Calculated properties

Task: estimate the hybrid DFT (HSE06) result for Al$_2$CaN$_6$Si$_2$Sr (#1).
Answer: calculated smallest valence-to-conduction band separation at the same k-point 4.64 eV, calculated band gap in the presence of spin-orbit coupling 4.64 eV, density 3.73 g cm⁻³ and formation energy with respect to competing phases 12 meV atom⁻¹

Task: estimate the DFT (r2SCAN) result for the (21$\bar{3}$0) facet of hexagonal PbPt.
Answer: WF 4.29 eV

Q: What does r2SCAN+rVV10 give for LiRhTe2 (P-3m1)?
A: The bulk elastic modulus is 52 GPa.

Q: What does the study of doping limits (r2SCAN+rVV10, against HSE06's band edges) give for CuHg2AlTe4 (I-42m)?
A: The VBM-referenced Fermi energy at the hole-doping limit is 0.10 eV and the n-type doping limit (E$_{CBM}$ − E$_F$) is 0.361 eV.

Q: What does r2SCAN+rVV10 give for Mg$_4$Pd$_5$Sb$_4$ (#160)?
A: The volume is 19.4 Å3/atom.

Q: What does DFT (r2SCAN) give for Cu$_3$O$_6$Ti (#12)?
A: The volume is 10.2 Å3/atom.

Q: What does r2SCAN+U, scaled to measurement give for MgS$_3$Zn$_2$ (#9)?
A: The r2SCAN+U-derived photon energy of Mn(II) emission is 2.23 eV.

Q: What does DFT (r2SCAN) give for Al$_3$AsCr$_4$Mg$_4$S$_{16}$ (#10)?
A: The highest magnetic moment on any atom is 2.76 μB, the saturation magnetisation μ_0M_s is 0.00 T and the energy of the lowest non-ferromagnetic order relative to the ferromagnetic state is -10 meV per magnetic atom.

Q: What does DFT (r2SCAN) give for InPd$_3$Sc$_4$ (#229)?
A: The volume is 19.0 Å3/atom.

Task: estimate the DFT (r2SCAN) result for the (001) surface of Hf3SnO8 (P1).
Answer: surface energy σ 1.49 J/m^2

Q: What does hybrid DFT (HSE06) give for SrLa7Y24O48 (P-1)?
A: The calculated energy band gap is 0.38 eV.

Q: What does r2SCAN+rVV10 give for Ba$_4$Sb$_4$Ti (#218)?
A: The net magnetization is 0.00 Bohr magnetons per atom.

Q: What does RPBE give for the (001) facet of B$_2$CaRh$_2$ (#70)?
A: The oxygen adsorption energy calculated with the RPBE functional is -0.94 eV.

Task: estimate the r2SCAN+rVV10 result for ilmenite-type sodium niobate.
Answer: density 4.32 g cm⁻³, formation energy with respect to competing phases 9 meV atom⁻¹ and cohesive energy (E$_{coh}$) 6.06 eV per atom
In the lab, NaNbO3 (orthorhombic, Pbcm) shows a density of 4.55 g/cm³.

Task: estimate the r2SCAN+rVV10 result for KCd(CO3)F (P-6c2).
Answer: volume 14.2 Å3/atom
Experimentally, it has a volume of 14.43 Å³/atom (293 K, diffraction).

Task: estimate the r2SCAN+rVV10 result for Chevrel-phase Mo$_3$S$_4$.
Answer: elongation of the equilibrium crystal habit 1.01, flatness of the Wulff polyhedron 1, weighted surface energy of the Wulff shape 0.673 J/m^2, nanoparticle formation energy (size 5 nm) -0.678 eV per atom and particle sphericity from the Wulff construction 0.90

Q: What does DFT (r2SCAN) give for HfN$_3$Zr$_5$ (#12)?
A: The bulk elastic modulus is 173 GPa.

Task: estimate the r2SCAN+rVV10 result for a neutral Se vacancy in Mg2HgZnSe4 (I-42m).
Answer: vacancy-induced Δμ$_{tot}$ 0.00 μB

Task: estimate the r2SCAN+U result for a neutral O vacancy in LiNiNbO4 (P4322).
Answer: vacancy-induced Δμ$_{tot}$ 0.00 μB

Task: estimate the r2SCAN+rVV10, against HSE06's band edges result for V on Ge's site in Ag2HgGeSe2S2 (C2).
Answer: donor ionization energy 0.46 eV, ionization energy of the deepest defect level, measured from the nearer band edge 0.46 eV, defect-related photoluminescence (PL) peak energy 0.36 eV and classical barrier for nonradiative carrier capture 0.12 eV

Task: estimate the DFT (r2SCAN) result for the (100) facet of ordered Ta$_{2.5}$Nb$_{0.5}$C$_2$ (#12).
Answer: WF 4.36 eV

Task: estimate the r2SCANh result for Ba7SnNb16O48 (Fmm2).
Answer: volume 13.9 Å3/atom

Q: What does r2SCAN, without spin-orbit coupling, over all directions give for ordered Mg$_{0.2}$Zn$_{0.8}$O (#156)?
A: The conduction-band effective mass is 0.29 m0.

Task: estimate the a hydrogen-like model (on r2SCAN's band mass) result for interstitial Br in AsGe$_2$Hg$_2$P$_3$ (#5) (remark: a hydrogen-like estimate).
Answer: donor ionization energy 0.00 eV and ionization energy of the deepest defect level, measured from the nearer band edge 0.00 eV